First-principles data

HSE06 gives cubic strontium titanate a mean atomic volume of 11.8 Å³/atom. As measured, SrTiO3 (Pm-3m) has a volume of 11.91 Å³/atom (diffraction).

r2SCAN+rVV10 gives Li2Mg5BeIn2Te10 in P1 a mean atomic volume of 31.8 Å³/atom.

vdW-DF3-opt2 gives RbPb2I4Br in P21/c a mean atomic volume of 37.5 Å³/atom.

r2SCAN+U gives Cu2O3 (copper(III) oxide) in R-3c a mean atomic volume of 9.4 Å³/atom.

r2SCAN gives Na2CaCl4 in Pbam a mean atomic volume of 24.6 Å³/atom.

r2SCAN gives HgTiO3 (mercury titanate) in P21/c a mean atomic volume of 13.7 Å³/atom.

r2SCAN+D4 predicts that Sb5Te in C2/m has a mean atomic volume of 32.0 Å³/atom.

r2SCAN gives CaHf2Be3 in R-3m a mean atomic volume of 18.6 Å³/atom.

LDA predicts that K2BaO2 in P-3m1 has a mean atomic volume of 19.6 Å³/atom.

r2SCAN gives Li3FeN2 in Ibam a mean atomic volume of 9.2 Å³/atom.

r2SCAN gives Y2NiOs3Si4 in P-4m2 a mean atomic volume of 16.2 Å³/atom.

r2SCAN gives Lu4GaTe3 in P2/c a mean atomic volume of 27.1 Å³/atom.

r2SCAN gives Mg2Sc2O5 in Cmcm a mean atomic volume of 10.4 Å³/atom.

r2SCAN gives BiAlO3 in Cmc21 a mean atomic volume of 12.1 Å³/atom.

r2SCAN gives CaO in I4/m a mean atomic volume of 15.1 Å³/atom. As measured, CaO (Fm-3m) has a volume of 13.97 Å³/atom (293 K, diffraction).

B3LYP predicts that BeCd7Si8As12P4 in P1 has a mean atomic volume of 23.6 Å³/atom.